When fluorite cadmium fluoride [Fm-3m] is calculated with r²SCAN, the V/N is 13.0 Å³/atom. Experiment gives CdF2 (Fm-3m) a volume of 13.03 Å³/atom (diffraction).

We ran PBEsol on CaZnO2 [I41/amd] and found that its V/N is 11.7 Å³/atom.

We ran LDA on Ru3OsSi4 [Im-3m] and found that its V/N is 12.2 Å³/atom.

When GaAl2N3 [I-4m2] is calculated with r²SCAN, the V/N is 10.7 Å³/atom.

When CdPd [P-6m2] is calculated with PET-OMat-S (machine-learned potential), the V/N is 18.0 Å³/atom. Measurements on CdPd (P4/mmm) find a volume of 16.64 Å³/atom (diffraction).

When chalcopyrite silver gallium telluride is calculated with PET-OMAD-S (machine-learned potential), the V/N is 30.0 Å³/atom. Experimentally, AgGaTe2 (I-42d) has a volume of 29.51 Å³/atom (diffraction).

When SrPd5 [P6/mmm] is calculated with LDA, the V/N is 17.5 Å³/atom. Experiment gives SrPd5 (P6/mmm) a volume of 18.37 Å³/atom (diffraction).

We ran r²SCAN on CsCl-type ruthenium aluminide (-1.6% uniaxial strain along [110]) and found that its V/N is 13.2 Å³/atom. As measured, unstrained RuAl (Pm-3m) has a volume of 13.39 Å³/atom (diffraction).

We ran r2SCAN+D3(BJ) on lithium fluoride (at 5 GPa) and found that its V/N is 7.6 Å³/atom. Experimentally, LiF (Fm-3m) at ambient pressure has a volume of 8.17 Å³/atom (diffraction).

We ran PBEsol on HfSiC2 [P3m1] (-1.6% uniaxial strain along [1-100]) and found that its V/N is 13.0 Å³/atom.

When CaMg2Bi2 [P-3m1] is calculated with PBEsol, the V/N is 29.5 Å³/atom. In the lab, it shows a volume of 29.76 Å³/atom (diffraction).

When AlNbC2 [P3m1] is calculated with PBEsol, the V/N is 12.2 Å³/atom.

When 2H-copper indium oxide [P63/mmc] (at 2 GPa) is calculated with PBEsol, the V/N is 13.5 Å³/atom. As measured, CuInO2 (R-3m) at ambient pressure has a volume of 13.60 Å³/atom (diffraction).

We ran r2SCAN+D3(BJ) on hcp cadmium and found that its V/N is 20.9 Å³/atom. In the lab, Cd (P63/mmc) shows a volume of 21.59 Å³/atom (diffraction).

We ran PBEsol on CaCu5 [P6/mmm] and found that its V/N is 14.5 Å³/atom.

We ran PBEsol on MoVC2 [P-3m1] and found that its V/N is 9.7 Å³/atom.

When 3C-silicon carbide (at 10 GPa) is calculated with Tersoff (force field), the V/N is 9.9 Å³/atom. As measured, SiC (F-43m) at ambient pressure has a volume of 10.35 Å³/atom (diffraction).

We ran PET-OMat-S (machine-learned potential) on PdPtSn2 [P-3m1] and found that its V/N is 20.8 Å³/atom.

When Pb2CdSTe2 [P-3m1] is calculated with LDA, the V/N is 27.6 Å³/atom.

We ran SCAN on aluminum antimonide (+3% uniaxial strain along [001]) and found that its V/N is 29.7 Å³/atom. When unstrained AlSb (F-43m) is measured, the volume is 28.86 Å³/atom (diffraction).

When WRu2In [Fm-3m] is calculated with PBEsol, the V/N is 15.3 Å³/atom.

When GeSi3 [P-4m2] (-1.6% biaxial strain in the (001) plane) is calculated with r²SCAN, the V/N is 20.3 Å³/atom.

We ran PBEsol on Mo3ZrN4 [P-6m2] and found that its V/N is 10.3 Å³/atom.

When cubic BAs [F-43m] (+1.2% uniaxial strain along [111]) is calculated with LDA, the V/N is 13.5 Å³/atom. In experiments on unstrained BAs (F-43m), the volume is 13.63 Å³/atom (diffraction).